Calculated properties

Hf-Zr-Ti-Sn compound Hf$_{2}$ZrTi$_{3}$Sn$_{3}$ (space group No. 38)
functional: BLYP
density of states within about 0.4 eV of the Fermi level: 0.790 states/eV per atom

Sr$_{2}$Fe$_{3}$O$_{3}$S$_{2}$ (space group No. 55), neutral vacant oxygen site (3-fold site), 40-atom supercell, elemental reference states
functional: DFT-r2SCAN
remark: doubtful: it includes the strain energy of another functional's geometry
formation energy: 4.05 eV

Hf-Ti-Al compound HfTi$_{2}$Al$_{4}$ (space group No. 139), (101) facet, thickness t = 8.3 Å
functional: DFT-r2SCAN
surface energy: 1.84 J/m²

chalcopyrite CdGeP$_{2}$ (space group No. 122), sulfur at the phosphorus position, site fraction 1/16
functional: PET-OMat-S (machine-learned potential)
substitution energy: -0.15 eV

Si6C (space group R3m), neutral Si vacancy (site 11 of 12), 42-atom cell
functional: DFT (LDA)
density of states within about 0.4 eV of the Fermi level: 0.153 states/eV per atom

ordered Sc$_{0.75}$Ga$_{0.25}$N (space group No. 47), silicon at the nitrogen position (site 4 of 5), 12.5% Si-doped
functional: DFT-HSE06
calculated gap between filled and empty levels: 0.000 eV

Hf$_{3}$ZrS$_{7}$Se (space group No. 156)
functional: DD-r2SCANH
calculated widest gap near the Fermi level: 1.485 eV
calculated gap between filled and empty levels: 1.485 eV

Zn$_{3}$Ta$_{2}$O$_{8}$ (zinc tantalum oxide) (space group No. 15), hydrogen at the oxygen position (site 3 of 4), site fraction 1/16
functional: GW (G0W0 from r2SCAN)
calculated widest gap near the Fermi level: 3.448 eV
calculated gap between filled and empty levels: 1.607 eV
observed: undoped Zn3Ta2O8 (C2/c): band gap = 4.5 eV (powder, UV-Vis diffuse reflectance)

ordered Ba$_{0.5}$Sr$_{0.5}$Zn (space group No. 160), neutral vacant zinc site (site 1 of 2), 28-atom supercell, elemental reference states
functional: r2SCAN+SOC
remark: doubtful: it includes the strain energy of another functional's geometry
formation energy: 0.90 eV

Ta-Co-Al compound TaCo$_{4}$Al$_{3}$ (space group No. 139), (100) facet, thickness t = 10.2 Å
functional: DFT-HSE06
remark: doubtful
work function: 4.60 eV

MoOCl3 (space group C2), P substituting for O, 1 in 6
functional: MS-PBEl
remark: doubtful: it includes the strain energy of another functional's geometry
substitution energy: 3.96 eV

HfO2 (space group Pbcn), (010) surface, 11.4 Å film
functional: r2SCAN+D3(BJ)
electron affinity: 2.56 eV
observed: HfO2 (phase not stated): electron affinity = 2.7 eV

Zr2S3 (space group R-3), (11-20) surface, 6.1 Å film
functional: DFT-PBEsol
work function: 4.39 eV

In-Sn compound In$_{5}$Sn (space group No. 155), (10$\bar{1}$0) facet, thickness t = 6.6 Å
functional: DFT (LDA)
density of states within about 0.2 eV of the Fermi level: 0.479 states/eV per atom

Ta-Nb-Rh compound Ta$_{3}$Nb$_{4}$Rh, (110) slab, around 9 angstroms thick, outermost niobium swapped out for zirconium
functional: DFT-PBEsol
mean distance to the nearest neighbour: 2.724 Å
height between the outermost atoms: 7.262 Å
distance from a replaced site to the nearest atom of the rest of the film: 2.783 Å

Ta$_{2}$Si (tantalum silicide) (space group No. 140), lead at the silicon position, site fraction 1/8
functional: DFT-r2SCAN
lattice constant a: 6.221 Å
lattice constant c: 5.129 Å
mean distance from the doped site to its 10 nearest neighbours: 2.754 Å
change in volume per atom: 3.321 %

Pd-Ag-Sn compound PdAg$_{4}$Sn (space group No. 12), (010) facet, thickness t = 8.5 Å
functional: LDA (VWN)
density of states within about 0.2 eV of the Fermi level: 0.308 states/eV per atom

CaSnN2 (space group I-42d), C substituting for N, 1 in 16
functional: DFT-HSE06
substitution energy: 3.25 eV

MnCo2 (space group Cmcm), (010) surface, 6.3 Å film
functional: DFT-PBEsol
density of states within about 0.2 eV of the Fermi level: 1.542 states/eV per atom
spin polarisation near the Fermi level: -23.34 %
largest spin moment on one atom: 1.136 μB

ScCo2Sn (space group P4/mmm)
functional: MACE-MPA-0 (machine-learned potential)
volume: 14.9 Å³ per atom
observed: ScCo2Sn (Fm-3m): volume = 14.81 Å³/atom (diffraction)

TaNb2MoS8 (space group P-6m2), Sb substituting for Ta, 1 in 4
functional: rVV10
lattice constant a: 3.360 Å
lattice constant c: 24.62 Å
mean distance from the doped site to its 6 nearest neighbours: 2.649 Å
change in volume per atom: 1.470 %

CaRh$_{2}$GaSi (calcium rhodium gallium silicide) (space group No. 107), arsenic at the silicon position, site fraction 1/5
functional: BEEF-vdW
remark: doubtful: it includes the strain energy of another functional's geometry
substitution energy: 0.18 eV

antiperovskite Sr3SnO (space group Pm-3m)
functional: DFT-r2SCAN
longitudinal speed of sound in a polycrystal: 4.559 km/s
transverse speed of sound in a polycrystal: 2.836 km/s
elastic Debye temperature: 308.8 K

Hf$_{2}$Mo$_{3}$Si$_{4}$ (hafnium molybdenum silicide) (space group No. 14), (010) facet, thickness t = 13.4 Å
functional: r2SCAN+SOC
remark: doubtful: it includes the strain energy of another functional's geometry
surface energy: 2.36 J/m²